Simulation summary

cubic PbAuNp (space group #216) / DFT-r2SCAN / magnetic moment: 0.00 μB per atom
hexagonal Al₂W₄Ti₂C₅ (space group #187) / DFT-r2SCAN / magnetic moment: 0.00 μB per atom
H₃CO–Si–Si(NH)–OCH₃ surface dimer under +1.5% strain / r²SCAN ΔSCF with a full core hole / N 1s shift: -1.16 eV / Si 2p shift of the right atom: 1.13 eV
In2ZrBr6 (space group P4/mnc) / r²SCAN+rVV10 / density: 4.70 g/cm³ / energy above competing phases: 5 meV/atom / cohesive energy: 3.48 eV/atom
tetragonal Be₂Ir₂Ce (space group #139) / DFT-r2SCAN / largest atomic moment: 0.76 μB / magnetisation: 0.12 T / size of the spin polarisation at Fermi level: 37 %
orthorhombic Y₂BaTe₄ (space group #62) / r²SCAN+rVV10 / volume: 35.3 Å³ per atom; vs expt.: volume = 34.95 Å³/atom (diffraction)
monoclinic BiTlO₂ (space group #13) / the Wannier-Mott model (on r²SCAN's masses and permittivity) (remark: by the Wannier-Mott model) / calculated binding energy of the exciton that the optical gap counts: 0.11 eV
Cs2NaRhI6 (space group Fm-3m) / r²SCAN+rVV10 / volume: 38.7 Å³ per atom
10 um of 2H-GaN at a doping level of 1E16/cm3 / VASP (mBJ) / breakdown voltage: 1790 V / peak field at breakdown: 2.76 MV/cm / electrons' drift velocity at breakdown: 0.887 10⁷ cm/s
orthorhombic InBr (space group #63), (201) surface / r²SCAN+rVV10 / surface energy: 0.24 J/m²
rhombohedral Sn₂In₂Pt₆B (space group #166) / DFT-r2SCAN / magnetic moment: 0.00 μB per atom
tetragonal Ca₄SrO₅ (space group #87) / r²SCAN+rVV10 / formation energy: -3.21 eV per atom